Computed values

Q: What does r2SCAN+rVV10 give for the (210) surface of Mg3ZnTe4 (space group P-43m)?
A: The surface energy is 0.57 J/m².

Q: What does r²SCAN give for RhSnTa (space group F-43m)?
A: The volume is 19.4 Å³ per atom.

Task: estimate the r²SCAN result for Pd<sub>6</sub>Si (space group Cmcm).
Answer: density 10.71 g/cm³, energy above competing phases 44 meV/atom, cohesive energy 4.49 eV/atom and states at Fermi level 0.45 per eV per atom

Q: What does r²SCAN give for TaGa3 (space group I4/mmm)?
A: The root-mean-square Fermi velocity is 4.56 10⁵ m/s, the plasma frequency along a is 2.36 eV, the plasma frequency along b is 2.36 eV and the plasma frequency along c is 2.41 eV.

Q: What does Boltzmann equation in r2SCAN give for Hf<sub>3</sub>O<sub>8</sub>Sn (space group P1) (temperature: 300)?
A: The mean lattice thermal conductivity in r2SCAN at 300 K is 6.8 W/(m K), the lattice thermal conductivity in its worst direction at 300 K by the Boltzmann equation in r2SCAN is 5.85 W/(m K), the ratio of the best direction's lattice thermal conductivity to the worst's at 300 K by the Boltzmann equation in r2SCAN is 1.27, the mean width of the phonons, as a share of their frequency, at 300 K by the Boltzmann equation in r2SCAN is 1.69 % and the share of the lattice thermal conductivity that is tunnelling between modes at 300 K by the Boltzmann equation in r2SCAN is 4.74 %.

Q: What does r²SCAN give for Au<sub>2</sub>CsIn<sub>2</sub> (space group C2/m)?
A: The shear modulus is 11 GPa and the Young's modulus is 29 GPa.

Q: What does r²SCAN give for ReTi<sub>2</sub> (space group P-3m1)?
A: The density is 10.01 g/cm³, the energy above competing phases is 4 meV/atom, the cohesive energy is 5.98 eV/atom and the states at Fermi level is 0.85 per eV per atom.

Task: estimate the the Bethe-Salpeter equation for an X-ray absorption spectrum (on r2SCAN's bands) result for Ga4As3P (space group P-43m).
Answer: cross-section at the first peak of the P K edge by the Bethe-Salpeter equation 0.35 Mb

Task: estimate the r2SCANh result for Ca2InTaO6 (space group P21/c).
Answer: net magnetic moment 0.00 μB per atom

Q: What does MPB, on r2SCAN with the gap of HSE06 give for BeTe<sub>2</sub>Zn (space group I-42d)?
A: The shortest wavelength at which a waveguide's dispersion is anomalous is 673 nm.

Task: estimate the r²SCAN result for the (103) surface of CaCo2Ge2 (space group I4/mmm).
Answer: surface energy 1.14 J/m²

Q: What does r²SCAN give for monoclinic O<sub>2</sub>V (space group P2<sub>1</sub>/c)?
A: The volume is 9.7 Å³ per atom.
Measurements on it find a volume of 9.84 Å³/atom (diffraction).